compound & space group & system & method & remark & result & experiment \\
\hline
Ca$_3$SrCs$_4$Br$_{12}$ & Im$\bar{3}$m & - & r2SCAN+rVV10 shifted to the HSE06 gap & - & long-wavelength limit of the optical refractive index n$_∞$ 1.72; electronic dielectric constant 2.96; n(589 nm) 1.75; Abbe number V$_d$ 35; direct absorption edge (α = 1 μm⁻¹) 5.89 eV; theoretical optical absorption onset relative to E$_g$ 0.27 eV & - \\
Al$_4$Pt$_3$Sr$_2$Ge & P$\bar{4}$m2 & - & r2SCAN & - & average volume per atom 20 Å^3/atom & - \\
HoK$_3$Si$_2$O$_7$ & P6$_3$/mcm & - & r2SCAN shifted to the HSE06 gap & 4f levels left out & direct absorption edge (α = 1 μm⁻¹) 6.38 eV; theoretical optical absorption onset relative to E$_g$ 1.03 eV; direct absorption edge (α = 10 μm⁻¹) 7.25 eV; absorption coefficient at 589 nm from direct transitions 0.00 per μm; ideal solar cell efficiency for a 0.5 μm thick absorber with direct absorption only 0.0 % & - \\
Ir$_2$FeHf$_3$ & Cmmm & - & r2SCAN & - & absolute local spin moment on Fe including SOC 1.83 Bohr magnetons; net spin moment with SOC 1.60 μB per formula unit & - \\
ScCuNa$_2$F$_7$ & Pnma & - & r2SCAN+U & - & unsigned quadrupole coupling constant (QCC) of Sc 16.9 MHz; highest-frequency Sc NQR line 3.47 MHz & - \\
V$_3$Zr$_2$Si & P6$_3$/mmc & - & r2SCAN & - & C$_{abs}$/V of a small sphere in water (400–700 nm) 13 μm²/μm³; C$_{abs}$/V of a small sphere in water (700–1350 nm) 4.3 μm²/μm³ & - \\
W2Mo & I4/mmm & - & r2SCAN & - & Re ε$_r$ at 633 nm wavelength 5.4; imaginary part of the dielectric function at 633 nm 29 & - \\
Ir$_3$Ce$_2$Si$_5$ & Ibam & iridium-193 Mössbauer spectra & r2SCAN & - & average isomer shift relative to Ir metal 0.54 mm/s & - \\
β-MoB & - & - & r2SCAN & - & shear modulus 207 GPa; tensile modulus 512 GPa; Poisson's ratio 0.24; crystallographic density D$_x$ 8.61 g cm⁻³; bulk modulus 324 GPa; universal anisotropy index A^U 0.10 & density 8.4 g/cm³ (β); MoB (I41/amd): bulk modulus 311 GPa (powder, angle-dispersive X-ray diffraction in a diamond anvil cell); MoB (α, I41/amd): Young's modulus 345 GPa (298 K) \\
Zr4In3Al & P4/mmm & - & r2SCAN & - & per-atom electron population of the occupied Zr(4d) states 3.1; E$_F$-referenced center of mass of the occupied Zr 4d partial DOS -1.58 eV; per-atom electron population of the occupied In(5s) states 1.0; E$_F$-referenced center of mass of the occupied In 5s partial DOS -6.14 eV; per-atom electron population of the occupied In(5p) states 2.3; E$_F$-referenced center of mass of the occupied In 5p partial DOS -2.77 eV & - \\
Li3Ba2NbN4 & C2/c & - & r2SCAN & - & electron effective mass m* 1.70 m₀ & - \\
FeBi$_2$O$_6$ & P4$_2$/mnm & - & r2SCAN & - & mean combined spin moment of each Fe atom and the polarization it induces 4.36 Bohr magnetons & - \\
IrRh$_2$La & R$\bar{3}$m & - & r2SCAN & - & EFG V$_{zz}$ (Rh) -5.11 ×10²¹ V/m²; Rh-site field-gradient asymmetry parameter 0.44 & - \\
AgMg2InSe4 & Cm & - & r2SCAN+rVV10 & - & average QTAIM charge of Ag 0.31 e; average QTAIM charge of Mg 1.65 e; average QTAIM charge of In 1.16 e; average QTAIM charge of Se -1.19 e & - \\
IrRb$_2$Cs$_2$O$_4$ & C2/m & - & r2SCAN & - & theoretical E$_{gap}$ 1.1 eV & - \\
InAu$_6$Zr$_2$ & C2/m & - & r2SCAN & - & elastic constant C$_{44}$ 23.7 GPa; elastic constant C$_{55}$ 56.4 GPa; elastic constant C$_{66}$ 12.0 GPa; elastic constant C$_{15}$ -5.8 GPa; elastic constant C$_{25}$ 14.6 GPa; elastic constant C$_{35}$ -0.3 GPa & - \\
PrK$_2$Br$_5$ & Pnma & - & r2SCAN+rVV10 & - & elastic constant C$_{44}$ 16.8 GPa; elastic constant C$_{55}$ 8.9 GPa; elastic constant C$_{66}$ 13.3 GPa & - \\
Y6PdBi2 & P-62m & - & r2SCAN+rVV10 & - & net magnetic moment μ 0.5 μB per atom & - \\
TaSb$_3$O$_8$ & Pc & - & r2SCAN & - & density-of-states mass of conduction electrons 0.63 m₀; conduction band effective density of states N$_c$ at 300 K 1.3e+19 per cm³; splitting between the lowest and second-lowest conduction bands 0.47 eV; hole effective mass 3.9 m₀; m*$_{DOS}$,h 6.1 m₀; N$_v$ at 300 K 3.7e+20 per cm³ & - \\
YBr$_3$ & R$\bar{3}$ & - & r2SCAN+rVV10 shifted to the HSE06 gap & - & ordinary refractive index at 589 nm 1.92; index of refraction along c at a wavelength of 589 nm 1.89 & - \\
Pt$_6$IrRh & C2/m & - & r2SCAN & - & per-atom electron population of the occupied Rh(4d) states 8.2; E$_F$-referenced center of mass of the occupied Rh 4d partial DOS -2.74 eV; per-atom electron population of the occupied Ir(5d) states 7.9; E$_F$-referenced center of mass of the occupied Ir 5d partial DOS -3.29 eV; per-atom electron population of the occupied Pt(5d) states 8.9; E$_F$-referenced center of mass of the occupied Pt 5d partial DOS -3.67 eV & - \\
AuAg$_2$Y$_2$ & I4/mmm & - & r2SCAN & - & unscreened Drude plasma energy 4.61 eV; lowest unscreened intraband plasma energy over electric-field directions 4.27 eV; lowest plasmon energy 10.54 eV; −ε′/ε″ (633 nm) 0.17; solar absorptivity of the opaque material 45 %; T$_{vis}$ of a 10 nm film 36 % & - \\
CdCl2-type NiCl$_2$ & - & - & r2SCAN+U+rVV10 & - & unsigned quadrupole coupling constant (QCC) of Cl 6.14 MHz; highest-frequency Cl NQR line 3.07 MHz & - \\
Zn$_3$BaCs$_2$F$_{12}$ & R$\bar{3}$m & - & HSE06 & - & maximum magnitude of the atomic-sphere moment μ(Zn) 0.21 Bohr magnetons; maximum magnitude of the atomic-sphere moment μ(F) 0.15 Bohr magnetons & - \\